formula	symmetry	theory	remark	ΔHf [eV per atom]	experiment
tetragonal potassium azide	-	LDA	doubtful: it includes the strain energy of another functional's geometry	-0.4	formation enthalpy = -1.7 kJ/mol (298 K, tabulated standard enthalpy of formation)
Ag2 Rb2 Se4 Ti1	C222, No. 21	HSE06	doubtful: it includes the strain energy of another functional's geometry	-1.1	-
Al6 Co1 Ru5	P4/mmm, No. 123	LAK	doubtful: it includes the strain energy of another functional's geometry	-0.7	-
Br1 Cl3 N4 Th4	I4mm, No. 107	PET-MAD-S 1.6 (machine-learned potential)	-	-2.4	-
C4 Ta3 Zr1	I4/mmm, No. 139	r2SCAN+D3(BJ)-ATM	-	-0.8	-
Ga4 In1 P2 Sb3	R3m, No. 160	LAK	doubtful: it includes the strain energy of another functional's geometry	-0.3	-
Sb3 Sc4 Se1	Cmmm, No. 65	rev-vdW-DF2	-	-1.1	-
Cd1 Cu2 S2 Se2 V1	Fmm2, No. 42	HSE06	-	-0.6	-
C1 Pd1 V2	R3m, No. 160	RPA@PBEsol	doubtful: it includes the strain energy of another functional's geometry	-0.5	-
Sc3C2	P-3m1	LDA	-	-0.5	-
Cu1 Ga1 Hf1	Immm, No. 71	HSE06	doubtful: it includes the strain energy of another functional's geometry	-0.4	-
Al2 As6 Ga3 In1	Pmm2, No. 25	LDA	-	-0.3	-
F6 Ge1 Li1 Na1	P312, No. 149	r2SCAN	-	-3.0	-
Ag1 Mg2 Pt1	P4/mmm, No. 123	LDA	doubtful: it includes the strain energy of another functional's geometry	-0.5	-
Cu2 In1 Mg4	R-3m, No. 166	PET-MAD-S 1.6 (machine-learned potential)	-	0.0	-
Al2 F7 K1	Cmmm, No. 65	r2SCAN+D3(BJ)-ATM	doubtful: it includes the strain energy of another functional's geometry	-3.6	-
GaAl3As3Bi	R3m	r2SCAN	-	-0.4	-
B2 S2 Ti3 Zr1	P3m1, No. 156	SevenNet-0 (machine-learned potential)	-	-1.2	-
Ge4 Nb3 Ti1 Zr4	I-42m, No. 121	HSE06	-	-0.8	-
Al2 As4 In3 Sb1	R3m, No. 160	HSE06	-	-0.4	-
Cd1 K2 O4 Ti1	I-4, No. 82	r2SCAN	-	-2.3	-
Hf1 K2 Na2 Te4	C222, No. 21	PBEsol	-	-0.9	-
As2 La6 P1 Sb3	C2/m, No. 12	PBEsol	-	-1.4	-
Ba3 Cl1 I2 P3 Sr3	Cm, No. 8	PBEsol	-	-1.6	-